Calculated properties

Compound, Symmetry, System, Theory, Remark, Result, measured
(110)-oriented BSi2P surface, "I-42d, no. 122", 15.8 Å slab, HSE06, -, computed smallest direct gap 0.517 eV, -
wurtz-stannite CdAg2GeS4, -, -, HSE06, -, computed band gap 1.80 eV, CdAg2GeS4 (Pna21): band gap = 2.32 eV (UV/vis/NIR diffuse reflectance)
CoNbAs, "Pnma, no. 62", "neutral vacant Nb site (Va_{Nb}), calculated in a cell of 24 atoms", r²SCAN, -, mean outward shift of the defect site's first shell of neighbours -0.030 Å; largest shift of a host atom 0.279 Å, -
OsBa2HO6, "Cm, no. 8", "neutral vacant O site (Va_{O}) (site 5 of 5), calculated in a cell of 30 atoms", r²SCAN, not the ground state, net spin moment of the cell 5 μB; largest spin moment on one atom 0.839 μB, -
(311)-oriented CmO2 surface, "Fm-3m, no. 225", 9.7 Å slab, PBEsol, -, surface energy 1.41 J/m², -
(100)-oriented Cu2LaP2 surface, "I4/mmm, no. 139", 5.8 Å slab, r²SCAN+SOC, -, surface energy 1.39 J/m², -
UNaO4, "R-3m, no. 166", "neutral vacant O site (Va_{O}) (4-fold site), calculated in a cell of 24 atoms", r²SCAN, doubtful, density of states within about 0.4 eV of the Fermi level 0.346 states/eV per atom; spin polarisation near the Fermi level -58.25 %, -
Cr4ZnC2P, P-6m2, "(11-20) surface, 5.7 Å film", PBEsol+DMFT, -, computed band gap 0.00 eV, -
half-Heusler ZrNiGe, F-43m, "(110) surface, 10.3 Å film", MACE-MPA-0 (machine-learned potential), -, surface energy 1.85 J/m², -
(10-10)-oriented Al3CuIr2Hf3 surface, "P-62m, no. 189", 12.4 Å slab, v2-sregTM, doubtful, density of states within about 0.2 eV of the Fermi level 0.568 states/eV per atom, -
ZnNaCsS2, -, "(001)-oriented film, ~8 Å thick, indexed on the ordered crystal's axes, outermost S replaced by Te", HSE06, -, computed band gap 2.75 eV, -
Mo2WSSe5, "Cm, no. 8", "two-dimensional structure, 1 monolayer", HSE06+D3, doubtful, ionization potential 5.82 eV, -
Y3Rh2NiIn3, P-62m, "(10-10) surface, 12.8 Å film", HSE06, -, density of states within about 0.2 eV of the Fermi level 0.530 states/eV per atom, -
Al7Ni2Co5, "C2/m, no. 12", -, PBEsol, -, density of states within about 0.4 eV of the Fermi level 0.571 states/eV per atom; spin polarisation near the Fermi level 2.50 %; largest spin moment on one atom 0.117 μB, -
Al4CuRh3, "Pmmm, no. 47", "neutral vacant Al site (Va_{Al}) (next to 4 Cu and 4 Rh), pure-element reservoirs, 32-atom supercell", PET-OMAD-S (machine-learned potential), -, formation energy 2.01 eV, -
Hg8SeS3Te4, "C2, no. 5", -, Stillinger-Weber (force field), -, volume 29.5 Å³ per atom, -